crystal & symmetry & method & remark & result & lab value \\
\hline
hcp metallic rhodium & P6$_3$/mmc & PBEsol & doubtful & average band velocity magnitude at E$_F$ 3.870 10⁵ m/s & - \\
zirconium(III) nitride (ZrN) & P6$_3$/mmc & PBE & doubtful & average band velocity magnitude at E$_F$ 4.597 10⁵ m/s & - \\
L10 NiCu & P4/mmm & PBE & - & average band velocity magnitude at E$_F$ 2.733 10⁵ m/s & - \\
L12 PtNi$_3$ & - & r2SCAN & doubtful & average band velocity magnitude at E$_F$ 2.730 10⁵ m/s & - \\
AlInCO & P3m1 & PBEsol & doubtful & average band velocity magnitude at E$_F$ 3.983 10⁵ m/s & - \\
CsCl-type MgRh & Pm-3m & rVV10 & - & average band velocity magnitude at E$_F$ 5.924 10⁵ m/s & - \\
intermetallic Fe$_2$Co & Fmmm & PBEsol & - & average band velocity magnitude at E$_F$ 3.537 10⁵ m/s; electron spin polarization in an energy window around E$_F$ -30.66 %; maximum local spin moment 2.433 μB & - \\
tin germanide SnGe & P6$_3$/mmc & PW91 & - & average band velocity magnitude at E$_F$ 9.196 10⁵ m/s & - \\
cerium monosulfide (CeS) & Fm-3m & PBEsol & - & average band velocity magnitude at E$_F$ 1.334 10⁵ m/s & - \\
intermetallic Ru$_2$FePb & Fm-3m & LDA & - & average band velocity magnitude at E$_F$ 2.876 10⁵ m/s; maximum local spin moment 2.992 μB & - \\
Ti2SiGe & C2/m & r2SCAN & doubtful & average band velocity magnitude at E$_F$ 3.528 10⁵ m/s & - \\
hcp yttrium & P6$_3$/mmc & LDA & doubtful & average band velocity magnitude at E$_F$ 2.627 10⁵ m/s & - \\
Au & Im-3m & PW91 & - & average band velocity magnitude at E$_F$ 14.13 10⁵ m/s & - \\
gallium monoselenide (GaSe) & P6$_3$/mmc & MS2 & doubtful & average band velocity magnitude at E$_F$ 6.876 10⁵ m/s & - \\
intermetallic CuAl$_3$ & R-3m & LDA & doubtful & average band velocity magnitude at E$_F$ 10.28 10⁵ m/s & - \\
CoFe & Pm-3m & PBE & doubtful & average band velocity magnitude at E$_F$ 3.476 10⁵ m/s & - \\
TiTe2 & R3m & r2SCAN & - & average band velocity magnitude at E$_F$ 2.513 10⁵ m/s & - \\
intermetallic AgAl & R-3m & PBE & doubtful & average band velocity magnitude at E$_F$ 8.521 10⁵ m/s & - \\
tantalum niobium carbide TaNbC & P3m1 & optB88-vdW & doubtful & average band velocity magnitude at E$_F$ 3.161 10⁵ m/s & - \\
Au3Cd & Pm-3m & WC & doubtful & average band velocity magnitude at E$_F$ 11.02 10⁵ m/s & - \\
intermetallic HfCd & P4/nmm & PBE & doubtful & average band velocity magnitude at E$_F$ 4.572 10⁵ m/s & - \\
intermetallic YSn$_3$ & Pm-3m & LDA & - & average band velocity magnitude at E$_F$ 7.248 10⁵ m/s & - \\
intermetallic MgLiBi & F-43m & PBE & - & average band velocity magnitude at E$_F$ 6.427 10⁵ m/s & - \\
cobalt iron silicide Co$_2$FeSi & Fm-3m & LDA & - & average band velocity magnitude at E$_F$ 2.293 10⁵ m/s; maximum local spin moment 2.574 μB & ordered moment = 2.6 μB (L2_1 full Heusler, for Fe, 300 K, XMCD at L2) \\
intermetallic TaW$_2$ & P-3m1 & PBE & doubtful & average band velocity magnitude at E$_F$ 7.237 10⁵ m/s & - \\
intermetallic V$_2$MoRu & Fm-3m & PBEsol & doubtful & average band velocity magnitude at E$_F$ 3.110 10⁵ m/s & - \\
L12 Ni$_3$Fe & - & LDA & doubtful & average band velocity magnitude at E$_F$ 3.175 10⁵ m/s & - \\
intermetallic Ti$_2$PtAu & P4/mmm & PBE & doubtful & average band velocity magnitude at E$_F$ 3.230 10⁵ m/s & - \\
L12 TiPd$_3$ & Pm-3m & WC & - & average band velocity magnitude at E$_F$ 2.553 10⁵ m/s & - \\
CsCl-type LiAg & Pm-3m & PBEsol & doubtful & average band velocity magnitude at E$_F$ 8.735 10⁵ m/s & - \\
InGaNSb & R3m & PBE & doubtful & average band velocity magnitude at E$_F$ 4.160 10⁵ m/s & - \\
hcp palladium & P6$_3$/mmc & PW91 & doubtful & average band velocity magnitude at E$_F$ 2.299 10⁵ m/s & - \\